Formula; Space group; Case; Functional; Remark; Result; experiment
AlCl3; C2/m; +2% biaxial strain in the (001) plane, other dimensions held; PBE+D3(BJ); -; "lowest optical-branch frequency at the BZ center (negative for an imaginary mode) 108.6 1/cm; orientationally averaged electronic relative permittivity εr,∞ 3.050"; -
TaSbS8; P422; -; PET-OMat-S (machine-learned potential); -; lowest optical-branch frequency at the BZ center (negative for an imaginary mode) 42.49 1/cm; -
β-sodium disulfide; -; +1% [0001] uniaxial strain, lateral dimensions fixed; GGA-PBE; -; "E_strain 0.201 meV per atom; tension-positive uniaxial stress 0.460 GPa"; -
AuPb4; Ccce; -; WC; -; D(E) averaged from about 0.2 eV below to about 0.2 eV above EF 0.516 states/eV per atom; -
YAlN2; R-3m; -; r2SCAN+rVV10; -; calculated Eg^dir 2.551 eV; -
tungsten dioxide; P21/c; -; r2SCAN meta-GGA; -; D(E) averaged from about 0.4 eV below to about 0.4 eV above EF 0.168 states/eV per atom; -
Au4Ag; C2/m; uniaxial strain ∥ [010]: +1%; GGA-PBEsol; -; "distance from gold to the furthest atom in its first coordination sphere 2.916 Å; strain averaged over the two transverse directions -0.421 %"; -
NiAs-type ScTe; P63/mmc; +2% biaxial strain in the (0001) plane; GGA-PBE; without LO-TO splitting; highest phonon wavenumber at q = 0 (without LO–TO splitting) 210 1/cm; -
AgAuReCl6; R3; -; DFT-LDA; -; max. atomic spin moment ms 1.584 μB; -
Ga4P3Sb; Amm2; -; WC; doubtful: the gap is so narrow that the bands may be crossed or inverted; calculated Eg^dir 0.054 eV; -
PtCoB2; Pmn21; -; SevenNet-l3i5 (machine-learned potential); -; lowest optical-branch frequency at the BZ center (negative for an imaginary mode) 71.08 1/cm; -
Ga3AlP3As; Cm; -3% uniaxial strain along [010]; GGA-PBEsol; -; "directionally averaged hole effective mass (harmonic mean) 0.201 m0; E_strain 8.134 meV per atom; tension-positive uniaxial stress -4.102 GPa"; -
Ru2Al9; P21/c; under an applied pressure of 6 GPa; optB86b-vdW; -; D(E) averaged from about 0.4 eV below to about 0.4 eV above EF 0.371 states/eV per atom; -
rock-salt titanium monocarbide; -; -; r2SCAN meta-GGA; -; D(E) averaged from about 0.2 eV below to about 0.2 eV above EF 0.130 states/eV per atom; -
B2 cesium bromide; -; under an applied pressure of 6 GPa; GW (G0W0 from LDA); -; calculated Eg^dir 6.602 eV; CsBr (Pm-3m) at ambient pressure: band gap 7.3 eV
Ga2TeSe; P4/mbm; -; GGA-PBE; -; CBM effective mass 0.30 m0; -
AgScPBr; R3m; on the lattice of KScPBr; HSE06 hybrid DFT; -; calculated Eg^dir 2.593 eV; -
Mn2FePdNi12; Pmmm; -; GGA-PBEsol; -; heat of formation 0.0 eV per atom; -
InAlO3; Pm-3m; under an applied pressure of 8 GPa; DFT-LDA; -; atomic volume 9 Å3/atom; -
Al4PAsSb2; Cm; (100) in-plane biaxial strain of -1%; GGA-PBEsol; -; "a-axis length 13.88 Å; b-axis lattice constant 4.107 Å; lattice constant c 7.109 Å; ρ 3.804 g/cm^3; ⟨dNN⟩ 2.465 Å; d_min(As–first shell) 2.459 Å"; -
PbAs2CSe5; P3m1; -; GLLB-SC; doubtful: the gap is so narrow that the bands may be inverted; directionally averaged hole effective mass (harmonic mean) 0.203 m0; -
Ni2SeTe; P-6m2; -; GGA-PBEsol; -; "D(E) averaged from about 0.2 eV below to about 0.2 eV above EF 0.601 states/eV per atom; Fermi velocity averaged over the Fermi surface 4.451 10⁵ m/s"; -
Cd4S3Se; Amm2; +1.5% uniaxial strain along [010]; AM05; -; "E_strain 0.853 meV per atom; tension-positive uniaxial stress 0.697 GPa"; -
CaLi2; I4/mmm; -; GGA-PBEsol; -; calculated electronic band gap 0.0 eV; -